YHf2Zr (Pmm2, orthorhombic), +2.4% [001] uniaxial strain by PBEsol => longest distance from Hf to its first shell of neighbours 3.479 Å, mean transverse strain -0.548 %
SnC2O6 (C2, monoclinic) by SevenNet-l3i5 (machine-learned potential) => energy of formation -1.1 eV/atom
In2AlAs3 (I-4m2, tetragonal) by PET-MAD-S 1.6 (machine-learned potential) => volume 26 Å³/atom
defect chalcopyrite HgAl2Te4, pressurized to 4 GPa by HSE06 => calculated smallest direct gap 2.074 eV
rocksalt RbCl by r2SCAN => lattice constant a 6.611 Å, density 2.780 g/cm³, mean distance to the nearest neighbour 3.306 Å; vs measured: a = 6.58 Å, density = 2.799 g/cm³ (298 K)
Hf2TaNbC4 (C2/m), -1.5% biaxial strain in the (001) plane by PBE => lattice constant a 10.55 Å, lattice constant b 3.169 Å, lattice constant c 5.619 Å, density 12.19 g/cm³, mean distance to the nearest neighbour 2.238 Å, shortest distance from Ta to its first shell of neighbours 2.222 Å
HfTaW (Imma), on the lattice of HfVW by PBE => density of states within about 0.2 eV of the Fermi level 0.857 states/eV per atom
RuPdGe (P4/nmm, tetragonal) by SevenNet-0 (machine-learned potential) => energy of formation -0.3 eV/atom
moissanite-6H (SiC), -1.6% (0001) biaxial strain by PBE => hole mass (harmonic mean over directions) 0.720 m_e, energy relative to the unstrained cell 10.96 meV/atom, mean in-plane stress, positive in tension -9.900 GPa; vs measured: unstrained SiC (6H, P63mc): hole mass = 1 m_e
tetrataenite (NiFe) by TPSS => net moment 1.6 μB/atom; vs measured: Fe0.5Ni0.5 (alloy, Fm-3m): saturation moment per atom = 1.65 μB (magnetisation)
CsV3NbO9 (Pmn21) by PBE+U => energy of formation -2.6 eV/atom
trigonal YOF, R-3m starting geometry by WC (remark: doubtful: it includes the strain energy of another functional's geometry) => energy of formation -4.0 eV/atom; vs measured: formation enthalpy = -1235 kJ/mol (powder, 298 K, oxide melt drop solution calorimetry)
Sr2TiSnO6 (Fm-3m, cubic) by r2SCAN => density 5.719 g/cm³, mean distance to the nearest neighbour 2.134 Å, lattice constant a 7.982 Å, mean distance from the Ti site to its 6 nearest neighbours 1.952 Å
CdMg5O6 (P3m1), at 8 GPa by HSE06@PBE => calculated smallest direct gap 2.648 eV
CsCl-type NiAl, +1.6% (111) biaxial strain by r2SCAN => density of states within about 0.2 eV of the Fermi level 0.409 states/eV per atom, mean Fermi velocity 7.433 10⁵ m/s, energy relative to the unstrained cell 7.052 meV/atom, mean in-plane stress, positive in tension 6.221 GPa
Ga7NSb6 (R3m, rhombohedral) by PET-OMat-S (machine-learned potential) (remark: without LO-TO splitting) => top optical phonon 543 cm-1
hcp Cu (P63/mmc) by PBE (remark: without LO-TO splitting) => top optical phonon 240 cm-1
CuAu-ordered InGaSb2, -1% (001) biaxial strain by LDA => energy relative to the unstrained cell 1.705 meV/atom, mean in-plane stress, positive in tension -0.770 GPa
Bi-I by PBE => shear modulus (Hill average) 11.50 GPa, Young's modulus (Hill average) 30.46 GPa, elastic constant C11 65.30 GPa, elastic constant C12 24.69 GPa, elastic constant C13 19.47 GPa, elastic constant C33 28.47 GPa; vs measured: shear modulus = 12 GPa (cast), Young's modulus = 32 GPa (rhombohedral), C11 = 63.7 GPa (trigonal, single crystal, 298 K, adiabatic), C12 = 24.5 GPa (4.2 K, ultrasonic pulse echo), C13 = 24.7 GPa (single crystal, ultrasonic pulse echo), C33 = 38.11 GPa (single crystal, ultrasonic pulse echo)
Fe3Co3Ga2C (P4mm) by PBE => volume 11 Å³/atom
AgYSe2 (P3m1, trigonal) by r2SCAN (remark: doubtful: it includes the strain energy of another functional's geometry) => energy of formation -1.3 eV/atom
baddeleyite-type TiO2 (P21/c) by PBEsol => lattice constant a 4.784 Å, lattice constant b 4.866 Å, lattice constant c 5.004 Å, density 4.624 g/cm³, mean distance to the nearest neighbour 1.914 Å, β of the conventional cell 100.0 °; vs measured: density = 4.72 g/cm³ (akaogiite)
Ta2TiC3 (Immm) by PBE => volume 11 Å³/atom
HfS2 (P4_2/nmc, tetragonal) by HSE06@PBE => calculated band gap 1.7 eV; vs measured: HfS2 (P-3m1): band gap = 1.96 eV (indirect)